Crystal; Symmetry; System; Theory; Remark; Result; expt.
NbTiMo4; Cmm2; -; HSE06; -; V/N 15.8 Å³/atom; -
Al2SnTe; I-42d; -; AFQMC; -; cohesive energy Ec 3.419 eV/atom; -
Ag4Cu4BiSb3; P-43m; -; MACE-MPA-0 (machine-learned potential); -; bulk modulus B 68 GPa; -
TiMo3Ga2C2; P3m1; -; LDA; -; V/N 12.8 Å³/atom; -
MgBe2ZnS4; P-42m; -1% biaxial strain in the (001) plane; HSE06; -; "calculated minimum direct band gap 4.153 eV; E(ε) − E(0) 1.285 meV atom⁻¹; mean in-plane stress σ∥ (positive = tensile) -1.185 GPa"; -
Pb3SeTe2; Immm; +2% biaxial strain in the (001) plane; r2SCAN; -; V/N 33.9 Å³/atom; -
In2GaP3; I-4m2; at 2 GPa; SCAN; -; calculated minimum direct band gap 1.290 eV; -
MgHf3N4; Pm-3m; -; LAK; -; near-Fermi-level density of states (DOS, window half-width ≈ 0.2 eV) 0.142 states/eV per atom; -
GaAlN2; R-3m; +2.25% uniaxial strain along [0001], other dimensions held; HSE06; -; calculated band gap 3.10 eV; -
CaSnO3; R-3; -2% biaxial strain in the (0001) plane; DD-RSH-CAM; -; calculated band gap 6.72 eV; unstrained CaSnO3 (R-3): band gap 4.4 eV (powder, optical absorption)
CsReCl6; R-3; -; PET-OMat-S (machine-learned potential); -; heat of formation -1.21 eV/atom; -
Ba3HfZrTiO9; P3m1; +2% biaxial strain in the (0001) plane; HSE06; without LO-TO splitting; ω_max(Γ) 765 cm-1; -
r-BN; R3m; +2% uniaxial strain along [11-20], other dimensions held; LDA; -; calculated minimum direct band gap 4.520 eV; BN (hexagonal (h-BN), P63/mmc): smallest direct gap 6.45 eV (film, doped, 300 K, photocurrent excitation spectroscopy)
HgGa7; Fm-3m; -; PBEsol; -; bulk modulus B 60 GPa; -
MgZn2S3; P3m1; -; PBEsol; -; Debye temperature ΘD from the average sound velocity 340.8 K; -
SnHfO3; Pm-3m; -; RS-DDH; -; calculated band gap 2.72 eV; -
GeSi2; P-3m1; +3% biaxial strain in the (0001) plane, other dimensions held; r2SCAN; -; "E(ε) − E(0) 24.87 meV atom⁻¹; mean in-plane stress σ∥ (positive = tensile) 6.029 GPa"; -
Cu2CrS4; P-42m; +1% biaxial strain in the (001) plane; r2SCAN+rVV10; -; lattice strain perpendicular to the (001) planes -0.527 %; -
Na2TiF6; P-31m; -; SCAN0; -; calculated minimum direct band gap 8.374 eV; -
Zn3GaAlSe6; R3m; -; BEEF-vdW; -; heat of formation -0.64 eV/atom; -
LiGaS2; I-42d; -; GW (G0W0@HSE06); -; calculated minimum direct band gap 5.095 eV; LiGaS2 (Pna21): band gap 4.15 eV
LiYPtSn; F-43m; -; r2SCAN; -; calculated minimum direct band gap 1.467 eV; -
NaLiCuPS4; I-4; -; HSEsol; -; "VRH shear modulus G 16.37 GPa; Young's modulus (Voigt–Reuss–Hill average) 43.62 GPa; elastic modulus C11 76.64 GPa; elastic modulus C12 35.43 GPa; elastic modulus C13 38.23 GPa; elastic modulus C33 40.54 GPa"; -
VNbO4; Cmm2; -; SevenNet-0 (machine-learned potential); -; V/N 11.7 Å³/atom; -
Sr4RuN4; C2/c; -; AM05; -; near-Fermi-level density of states (DOS, window half-width ≈ 0.4 eV) 0.469 states/eV per atom; -
half-Heusler TiPtGe; F-43m; -1.6% biaxial strain in the (001) plane; r2SCAN; -; V/N 17.3 Å³/atom; -
TiRh3; Pm-3m; +1.5% uniaxial strain along [111]; PBEsol; -; V/N 13.8 Å³/atom; unstrained TiRh3 (Pm-3m): volume 13.96 Å³/atom (diffraction)
PtAlPb; F-43m; -; HSE06; -; lowest zone-center optical phonon frequency (negative if imaginary) 134.4 cm-1; -
BeZn2CdSeTe3; Pm; -; PBEsol; without LO-TO splitting; ω_max(Γ) 467 cm-1; -
SrHfNb2O8; P-3m1; -; r2SCAN; -; calculated minimum direct band gap 4.882 eV; -
cubic MgO2; -; +3% uniaxial strain along [001]; PBEsol; -; "E(ε) − E(0) 5.378 meV atom⁻¹; uniaxial tensile stress (negative in compression) 5.913 GPa"; -
Sr3As2; P-3m1; -; r2SCAN; doubtful: it relaxed to a cell whose proportions differ from the given one's by over 8%; bulk modulus B 25 GPa; -